zinc-blende cadmium telluride, (110) slab, slab thickness = 11.3 Å / HSE06@PBE / ionization potential: 5.6 eV [lab value: ionisation energy 5.8 eV ((110) face)]